DFT results

hexagonal YHf₂Zr (P6̄m2, #187); DFT-PBEsol (remark: without LO-TO splitting); top zone-centre optical mode: 156 cm^-1
CuPt-ordered GaAlAs₂, 0.5 GPa; DFT-PBE (remark: without LO-TO splitting); top zone-centre optical mode: 352 cm^-1
trigonal Pb₂SbAuTe₅ (P3m1, #156); SevenNet-l3i5 (machine-learned potential) (remark: without LO-TO splitting); top zone-centre optical mode: 150 cm^-1
AlGa3SbP3 (R3m); DFT-PBEsol (remark: without LO-TO splitting); top zone-centre optical mode: 403 cm^-1
hexagonal WRu (P6̄m2, #187); SevenNet-0 (machine-learned potential) (remark: without LO-TO splitting); top zone-centre optical mode: 174 cm^-1
tetragonal CsO₂ (I4/mmm, #139); DFT-PBEsol (remark: without LO-TO splitting); top zone-centre optical mode: 1189 cm^-1 [measured: highest zone-centre phonon = 1136 cm⁻¹ (single crystal, Raman)]
soda niter (NaNO₃), 2 GPa; DFT-PBEsol (remark: without LO-TO splitting); top zone-centre optical mode: 1429 cm^-1 [measured: NaNO3 (R-3c): highest zone-centre phonon = 1384 cm⁻¹ (powder, film, micro-Raman)]
monoclinic NaLiTaNbO₆ (C2, #5); DFT-PBE (remark: without LO-TO splitting); top zone-centre optical mode: 746 cm^-1
Fe4CoPd2Ni (R3m); EAM (force field) (remark: without LO-TO splitting); top zone-centre optical mode: 265 cm^-1
TiSiC2 (R3m); DFT-r2SCAN (remark: without LO-TO splitting); top zone-centre optical mode: 767 cm^-1
CsRe2P2 (I4/mmm), on the lattice of CsMn2P2; PET-OMat-S (machine-learned potential) (remark: without LO-TO splitting); top zone-centre optical mode: 369 cm^-1
orthorhombic TiMoRuCo (Pmmm, #47); PET-OMat-S (machine-learned potential) (remark: without LO-TO splitting); top zone-centre optical mode: 286 cm^-1
In3BN4 (Pm); DFT-PBEsol (remark: without LO-TO splitting); top zone-centre optical mode: 1004 cm^-1
tetragonal ScLi₂ (I4/mmm, #139), at the lattice parameters of ScAg₂; DFT-PBEsol (remark: without LO-TO splitting); top zone-centre optical mode: 404 cm^-1
orthorhombic Fe₅Ni (Cmmm, #65); PET-OMat-S (machine-learned potential) (remark: without LO-TO splitting); top zone-centre optical mode: 293 cm^-1
hexagonal WZrS₂Te₂ (P6̄m2, #187); optB88-vdW (remark: without LO-TO splitting); top zone-centre optical mode: 390 cm^-1
c-Si; DFT-PBEsol (remark: without LO-TO splitting); top zone-centre optical mode: 509 cm^-1 [measured: highest zone-centre phonon = 520 cm⁻¹ (Raman scattering)]
tetragonal CuSe (P4₂/mmc, #131); DFT-PBEsol (remark: without LO-TO splitting); top zone-centre optical mode: 255 cm^-1 [measured: CuSe (hexagonal CuSe, P63/mmc): highest zone-centre phonon = 262 cm⁻¹ (powder, micro-Raman spectroscopy)]
orthorhombic SrGa₂Zn₂ (Imm2, #44); PET-MAD-S 1.6 (machine-learned potential) (remark: without LO-TO splitting); top zone-centre optical mode: 190 cm^-1
trigonal InAl₃N₄ (P3m1, #156), -1% (0001) biaxial strain; DFT-PBEsol (remark: without LO-TO splitting); top zone-centre optical mode: 818 cm^-1
MoSeTe, nanosheet, uniaxial ε = -3% along the shortest lattice translation; PET-OMAD-S (machine-learned potential) (remark: without LO-TO splitting); top zone-centre optical mode: 328 cm^-1
trigonal W₄Se₇Te (P3m1, #156), -1.2% (0001) biaxial strain; GFN1-xTB (tight binding) (remark: without LO-TO splitting); top zone-centre optical mode: 316 cm^-1
BiSbS3, sheet, on the lattice of BiSbSe3; DFT-PBEsol (remark: without LO-TO splitting); top zone-centre optical mode: 252 cm^-1
orthorhombic GaAlPSb (Pmm2, #25); DFT-r2SCAN (remark: without LO-TO splitting); top zone-centre optical mode: 398 cm^-1
tetragonal KLaNb₂O₆ (P4/mmm, #123); MACE-MPA-0 (machine-learned potential) (remark: without LO-TO splitting); top zone-centre optical mode: 560 cm^-1
Na2BaNBr (P4/mmm); PET-OMat-S (machine-learned potential) (remark: without LO-TO splitting); top zone-centre optical mode: 315 cm^-1
CuPt-type InGaAs₂; DFT-PBEsol (remark: without LO-TO splitting); top zone-centre optical mode: 246 cm^-1
cubic LiAl (Fd3̄m, #227), at the lattice parameters of LiIn; DFT-r2SCAN (remark: without LO-TO splitting); top zone-centre optical mode: 276 cm^-1
hexagonal MoCrS₄ (P6̄m2, #187), -1.2% (0001) biaxial strain; r2SCAN+rVV10 (remark: without LO-TO splitting); top zone-centre optical mode: 510 cm^-1
rhombohedral Hg₂AsBr (R3m, #160); PET-MAD-S 1.6 (machine-learned potential) (remark: without LO-TO splitting); top zone-centre optical mode: 202 cm^-1
tetragonal SnO₂ (P4₂/nmc, #137); DFT (LDA) (remark: without LO-TO splitting); top zone-centre optical mode: 720 cm^-1 [measured: SnO2 (rutile, P42/mnm): highest zone-centre phonon = 777 cm⁻¹ (single crystal, B2g mode)]
antiperovskite Sc3AlC (Pm-3m); PET-MAD-S 1.6 (machine-learned potential) (remark: without LO-TO splitting); top zone-centre optical mode: 494 cm^-1